Simulation summary

According to PBE, YScGa2N4 [R-3m, rhombohedral] has a computed band gap of 0.66 eV.
At the PBEsol level, MnCdNF [P-6m2, hexagonal] (at 5 GPa) shows a highest spin magnetic moment among all atomic sites of 4.389 μ_B.
According to r2SCAN, SnSiC2 [P6_3mc, hexagonal] has a C13 of 62.10 GPa, a C33 of 433.5 GPa and a C44 of 98.85 GPa.
At the PBEsol level, TlGaAs2 [P4/mmm, tetragonal] shows a computed band gap of 0.00 eV.
According to MEAM (force field), Pt2Mo-type VNi2 (-1% uniaxial strain along [010]) (remark: doubtful: it relaxed to a cell whose proportions differ from the given one's by over 8%) has a mean atomic volume of 12.1 Å3/atom. In the lab, unstrained VNi2 (Immm) shows a volume of 11.57 Å³/atom (diffraction).
At the PBEsol level, Mg4ZrHfO8 [C2/m, monoclinic] shows an average electron effective mass of 1.15 m₀.
According to PBEsol, RhCu3 [Cmmm, orthorhombic] (+1.5% biaxial strain in the (001) plane, other dimensions held) has a lowest Γ-point phonon frequency excluding acoustic modes (imaginary reported as negative) of 87.44 cm⁻¹.
At the PBE level, TaNb2N3 [Cm, monoclinic] (-1.5% biaxial strain in the (001) plane) shows a mean density of states in a window of roughly ±0.2 eV centred on EF of 0.081 states/eV per atom, an E(ε) − E(0) of 11.05 meV per atom and a mean in-plane stress (negative in compression) of -10.85 GPa.
According to PBE, Pt2Ni6GeSi7 [Pm, monoclinic] has a mean atomic volume of 13.2 Å3/atom.
At the PET-OMat-S (machine-learned potential) level, GaAl3S6 [R3, rhombohedral] (+0.8% biaxial strain in the (0001) plane) shows an E(ε) − E(0) of 1.343 meV per atom and a mean in-plane stress (negative in compression) of 1.502 GPa.
At the r²SCAN+rVV10 level, PdTaNbSe6 [Cm, monoclinic] (+0.75% biaxial strain in the (001) plane) shows a mean atomic volume of 22.5 Å3/atom.
At the r2SCAN level, a sheet of Ti2Cl3Br3 shows a computed band gap of 0.41 eV.
According to GFN1-xTB (tight binding), ZrSi5C6 [P31m, trigonal] (remark: without LO-TO splitting) has a highest optical phonon frequency at Γ of 792 cm⁻¹.
According to PBEsol, In2Sb2PAs3 [Pmm2] (+2.25% shear strain between [010] and [001]) (remark: doubtful) has a mean density of states in a window of roughly ±0.2 eV centred on EF of 0.273 states/eV per atom.
According to PBEsol, Heusler TiCo2Sn (-1% uniaxial strain along [110]) has a ⟨vF⟩ of 2.670 10⁵ m/s, a highest spin magnetic moment among all atomic sites of 1.006 μ_B, an E(ε) − E(0) of 1.065 meV per atom and an applied uniaxial stress (σ > 0 for tension) of -2.281 GPa. Experiment gives unstrained TiCo2Sn (Fm-3m) an ordered moment of 1.03 μB (for Co, Moment per Co).
According to SevenNet-l3i5 (machine-learned potential), InAs (+2.25% biaxial strain in the (110) plane, other dimensions held) has a lowest Γ-point phonon frequency excluding acoustic modes (imaginary reported as negative) of 188.2 cm⁻¹.
According to SevenNet-l3i5 (machine-learned potential), HfTiSi2 [Cmmm, orthorhombic] (at 20 GPa) (remark: doubtful: it relaxed to a cell whose proportions differ from the given one's by over 8%) has a mean atomic volume of 14.0 Å3/atom.
According to r2SCAN, zinc-blende InP [F-43m] (-0.75% uniaxial strain along [110]) has a direction-averaged hole mass mh (harmonic mean) of 0.166 m₀, an E(ε) − E(0) of 0.434 meV per atom and an applied uniaxial stress (σ > 0 for tension) of -0.709 GPa. In the lab, unstrained InP (F-43m) shows a hole mass of 0.6 m_e (300 K).
At the PBE level, GeSi3C3Sn [P3m1, trigonal] shows a formation enthalpy of 0.40 eV per atom.
At the r2SCAN level, ZrWO5 [I4mm] shows a mean atomic volume of 19.6 Å3/atom.
According to LDA, ZrSiC2 [P3m1, trigonal] (remark: doubtful) has an average electron effective mass of 0.73 m₀.
At the PBEsol level, AlInO3 [R3c, rhombohedral] (-1.6% biaxial strain in the (0001) plane) shows a (0001) out-of-plane strain of 1.217 %.
According to PET-OMat-S (machine-learned potential), MgZn2Te3 [P3m1, trigonal] (+0.8% biaxial strain in the (11-20) plane) has an E(ε) − E(0) of 0.913 meV per atom and a mean in-plane stress (negative in compression) of 0.575 GPa.
At the revPBE level, Mg2VO4 [Fd-3m, cubic] (spins ferromagnetic) shows a net magnetic moment μ of 0.14 μB per atom.
At the PBE level, Ba2BiTaO6 [I4/m] shows an average electron effective mass of 0.55 m₀.
At the PBE level, HfZrCuP [P2_1/m, monoclinic] shows a computed band gap of 0.00 eV.
According to r²SCAN+D3(BJ), BiAs [P6_3mc, hexagonal] (remark: doubtful: the gap is so narrow that the bands may be crossed or inverted) has a computed Eg (direct) of 0.853 eV.
According to PET-OMat-S+D3(BJ) (machine-learned potential), Si6GeSn5 [P3m1] has a lowest Γ-point phonon frequency excluding acoustic modes (imaginary reported as negative) of 28.93 cm⁻¹.
At the PBEsol level, Al2PAs [R3m, rhombohedral] (+0.5% biaxial strain in the (0001) plane) shows a lowest Γ-point phonon frequency excluding acoustic modes (imaginary reported as negative) of 85.84 cm⁻¹ and a mean high-frequency relative permittivity of 8.931.
At the HSE03 level, α-Fe2O3 [R-3c, rhombohedral] (remark: doubtful: the run may have ended in a false, metastable or unconverged electronic or spin state) shows a computed Eg (direct) of 2.951 eV and a highest spin magnetic moment among all atomic sites of 4.174 μ_B. Measurements on Fe2O3 (R-3c) find a smallest direct gap of 2.58 eV (corundum, photoelectrochemical spectral response) and an ordered moment of 4.9 μB (hematite, for Fe, bulk).
According to PBEsol, InAlPBi [R3m, rhombohedral] has a mean atomic volume of 28.4 Å3/atom.
At the PET-MAD-S 1.6 (machine-learned potential) level, Si2GeSn [P-4m2, tetragonal] (+0.5% biaxial strain in the (110) plane) shows a mean atomic volume of 24.5 Å3/atom.